First-principles data

r2SCAN run on cubic AgCuScY (space group F-43m) finished: volume per atom = 20.5 Å^3/atom
CHGNet 0.3.0 (machine-learned potential) run on tetragonal Nb3Ta2Ti (space group P4/mmm), under uniaxial strain of +3% in the [110] direction finished: volume per atom = 18.3 Å^3/atom
PBEsol run on monoclinic F6SSr (space group C2/m) finished: volume per atom = 17.4 Å^3/atom
r2SCAN+rVV10 run on orthorhombic GeMgO4Zn2 (space group Pmm2) finished: volume per atom = 13.1 Å^3/atom
mBEEF run on tetragonal Ag2InPt (space group I-4m2) finished: volume per atom = 17.2 Å^3/atom
PBE0+SOC run on BaO3 (space group Aea2), at 7.5 GPa finished: volume per atom = 15.0 Å^3/atom
PBEsol run on cubic FeGeRuZr (space group F-43m) finished: volume per atom = 14.1 Å^3/atom
HISS run on rhombohedral Al3B2NP4 (space group R3m) finished: volume per atom = 14.5 Å^3/atom
r2SCAN+D3(BJ)-ATM run on tetragonal CuIn2Ti2Zr (space group I4/mmm) finished: volume per atom = 18.1 Å^3/atom
PBE0+SOC run on rhombohedral F6PbZn (space group R-3) finished: volume per atom = 15.1 Å^3/atom; vs measured: volume 13.86 Å³/atom (diffraction)
r2SCAN+D3(BJ) run on rhombohedral S2Sb2Se (space group R-3m), under 1 GPa finished: volume per atom = 24.5 Å^3/atom
rVV10 run on monoclinic AsBiTe3 (space group Cm) finished: volume per atom = 33.7 Å^3/atom
LDA run on skippenite (Bi2Se2Te) (space group R-3m), (0001) plane strained biaxially by +0.75% finished: volume per atom = 29.2 Å^3/atom; vs measured: unstrained Bi2Se2Te (R-3m): volume 29.43 Å³/atom (diffraction)
rSCAN run on trigonal silver(I) selenide (Ag2Se) (space group P-3m1) finished: volume per atom = 20.6 Å^3/atom; vs measured: Ag2Se (P212121): volume 19.86 Å³/atom (290 K, diffraction)
LDA run on cubic InIrMgZr (space group F-43m) finished: volume per atom = 17.2 Å^3/atom
PBEsol run on MgCu2GeTe4 (space group I-42m) finished: volume per atom = 27.9 Å^3/atom
LDA run on tetragonal NiSiY (space group P4/nmm) finished: volume per atom = 16.8 Å^3/atom
PET-MAD-S 1.6 (machine-learned potential) run on HfPt2Au (space group I4/mmm), +1% biaxial strain in the (001) plane finished: volume per atom = 16.9 Å^3/atom
PET-MAD-S 1.6 (machine-learned potential) run on InGa6As7 (space group I-4m2) finished: volume per atom = 23.6 Å^3/atom
AM05 run on SbSO (space group I4/mmm), -1% uniaxial strain along [110] finished: volume per atom = 17.4 Å^3/atom
r2SCAN run on Cd4Hg2SSe5 (space group P3m1) finished: volume per atom = 28.5 Å^3/atom
r2SCAN run on tetragonal AuGa2Zr (space group P4/mmm), under 1.5 GPa finished: volume per atom = 17.3 Å^3/atom
r2SCAN+D3(BJ) run on orthorhombic Cl3F (space group Cmc2_1) finished: volume per atom = 24.1 Å^3/atom
r2SCAN run on trigonal calcium magnesium nitride (CaMg2N2) (space group P-3m1) finished: volume per atom = 13.1 Å^3/atom
r2SCAN run on monoclinic Mg3O5Zn2 (space group C2/m), (010) plane strained biaxially by +0.75% finished: volume per atom = 9.6 Å^3/atom
r2SCAN run on monoclinic Cu3Ti2 (space group C2/m) finished: volume per atom = 13.6 Å^3/atom; vs measured: Cu3Ti2 (I4/mmm): volume 13.77 Å³/atom (diffraction)
LDA run on GaBNP (space group Pmc21) finished: volume per atom = 11.5 Å^3/atom
PBEsol+D3(BJ) run on chalcopyrite magnesium germanium phosphide finished: volume per atom = 21.5 Å^3/atom
PBEsol run on Pd2CuSn (space group Fmmm) finished: volume per atom = 15.0 Å^3/atom
r2SCAN run on HfZrGe2As2 (space group P4mm) finished: volume per atom = 18.7 Å^3/atom
PET-OMat-S (machine-learned potential) run on orthorhombic C2TiW (space group Amm2) finished: volume per atom = 10.6 Å^3/atom
MS2 run on orthorhombic Al4Cu2NiPt (space group Pmmm) finished: volume per atom = 12.9 Å^3/atom